Calculated properties

Formula & Space group & Case & Functional & Remark & Result & lab value \\
\hline
ordered In₀.₇₅Ga₀.₂₅P & Pmm2 & substitutional Mg on the In site (MgIn) (site 2 of 2), doped at 1 in 12, biaxially strained by +1.5% in the (001) plane & DFT-PBEsol & - & calculated width of the largest electronic gap close to EF 0.789 eV; calculated HOMO-LUMO energy gap ΔEHL 0.000 eV & In0.75Ga0.25P (P63mc): band gap = 1.6 eV (nanostructure, 10 K, photoluminescence assigned to band-to-band emission) \\
2H-GaS & - & isolated sheet, layer count 3 & PBE+D3(BJ) & - & cleavage energy Ecl 0.30 J/m² & - \\
ScGe2SbS5 & P3m1 & sheet, 2 layers & rev-vdW-DF2 & doubtful & work function 6.70 eV & - \\
PtCoO₂ delafossite (112̄0) surface & - & film thickness 8.4 Å & DFT-PBEsol & - & density of states within about 0.2 eV of the Fermi energy 0.525 states/eV per atom & - \\
ordered Sc₀.₈Al₀.₂N & C2/m & neutral Sc vacancy (VSc) (site 1 of 2), 30-atom supercell, referenced to the pure elements & MACE-MPA-0 (machine-learned potential) & - & energy of formation 7.67 eV & - \\
Ge3Si2C & P3m1 & Al substituting for Si (next to 4 Ge), 1 in 8 & PET-OMat-S (machine-learned potential) & - & substitution energy 0.41 eV & - \\
ordered Zr₀.₅Ti₀.₅Si & Pmc2₁ & - & DFT-r2SCAN & - & mean atomic volume 16.3 A^3/atom & - \\
ZnCd₇S₄Se₃Te & Pm & - & PET-OMAD-S (machine-learned potential) & - & bulk modulus B 55 GPa & - \\